{"formula": "Hg3SeS2", "sg": "Cc", "case": "interstitial H", "xc": "r²SCAN+rVV10, against HSE06's band edges", "formation energy of interstitial H⁺ at the valence-band top [eV]": 0.34}
{"formula": "tetragonal CaSn4Te5", "sg": "I4/mmm, No. 139", "xc": "DFT-r2SCAN", "formation energy [eV/atom]": -0.6}
{"formula": "(112) orthorhombic Sc2Ni2Si surface", "sg": "Immm, No. 71", "case": "no spin", "xc": "DFT-PBEsol", "work function [eV]": 3.9}
{"formula": "hexagonal Ti6BAs2", "sg": "P-62m, No. 189", "xc": "DFT-r2SCAN", "volume [Å³/atom]": 15}
{"formula": "hexagonal Hf3Co2Au3", "sg": "P-62m, No. 189", "xc": "DFT-r2SCAN", "bulk modulus [GPa]": 161}
{"formula": "orthorhombic LiSi2N3", "sg": "Cmc21, No. 36", "xc": "DFT-r2SCAN", "shear modulus [GPa]": 132, "Young's modulus [GPa]": 314}
{"formula": "UV2Al20", "sg": "Fd-3m", "xc": "DFT-r2SCAN", "volume [Å³/atom]": 16}
{"formula": "SrTi2O5", "sg": "C2", "xc": "DFT-r2SCAN", "volume [Å³/atom]": 12, "lab value": "SrTi2O5 (Cmm2): volume = 24.65 Å³/atom (diffraction)"}
{"formula": "orthorhombic Rb3Sb2Cl9", "sg": "Pnma, No. 62", "xc": "DFT-HSE06", "theoretical least direct gap [eV]": 3.05}
{"formula": "inverse Heusler Mn2RuSi", "sg": "F-43m, No. 216", "xc": "DFT-r2SCAN", "volume [Å³/atom]": 12}
{"formula": "orthorhombic Cu2MgIn2S5", "sg": "C2221, No. 20", "xc": "DFT-r2SCAN", "electronic permittivity by r2SCAN": 7.09}
{"formula": "Nd2S3", "sg": "Pnma", "case": "(100) surface", "xc": "band alignment (HSE06, as a correction to r²SCAN+rVV10)", "margin for making hydrogen at pH 7 by HSE06 [eV]": -1.13, "margin for making oxygen at pH 7 by HSE06 [eV]": 1.28, "limiting margin for splitting neutral water by HSE06 at the most stable face [eV]": -1.13}
{"formula": "cubic Y3GaN", "sg": "Pm-3m, No. 221", "case": "Vac_N (q = 0), N-rich", "xc": "DFT-PBEsol", "formation energy [eV]": 4.7}
{"formula": "tetragonal Ta2Ru3", "sg": "I4/mmm, No. 139", "xc": "DFT-r2SCAN", "volume [Å³/atom]": 16}
{"formula": "tetragonal Nb7RhGa24", "sg": "P4/mmm, No. 123", "xc": "DFT-r2SCAN", "formation energy [eV/atom]": -0.3}
{"formula": "TiV4W", "sg": "C2/m", "case": "(310) surface", "xc": "DFT-r2SCAN", "surface energy [J/m2]": 2.5}
{"formula": "monoclinic ordered AgGaSe1.5S0.5", "sg": "C2, No. 5", "case": "N_Se", "xc": "the study of a defect (r²SCAN, along one configuration coordinate)", "width of the defect's emission band at half its height, at 300 K [eV]": 0.20}
{"formula": "monoclinic Zr6C5", "sg": "C2/m, No. 12", "xc": "DFT-r2SCAN", "volume [Å³/atom]": 14}
{"formula": "orthorhombic Co2TaSe2", "sg": "Pnma, No. 62", "xc": "r²SCAN+rVV10", "exfoliation energy [meV/Å²]": 25.11}
{"formula": "triclinic La12Ga20O47S", "sg": "P1, No. 1", "xc": "DFT-HSE06", "theoretical band gap [eV]": 4.0}
{"formula": "(110) orthorhombic K2InBi surface", "sg": "Pbcm, No. 57", "xc": "r²SCAN+rVV10", "work function [eV]": 2.4}
{"formula": "LaMnSi2", "sg": "Cmcm", "xc": "DFT-r2SCAN", "shear modulus [GPa]": 62, "Young's modulus [GPa]": 150}
{"formula": "triclinic Zr27Ti26MoC54", "sg": "P-1, No. 2", "xc": "DFT-r2SCAN", "magnetic moment [μB/atom]": 0.0}
{"formula": "tetragonal ordered Mg0.5Cd0.5SnAs2", "sg": "I-4, No. 82", "xc": "a search for surface states (r²SCAN+rVV10)", "remark": "may differ on a face or cut of like energy", "theoretical reach of empty surface states into the gap [eV]": 0.00, "theoretical reach of filled surface states into the gap [eV]": 0.00, "theoretical part of the gap that surface states fill [eV]": 0.00}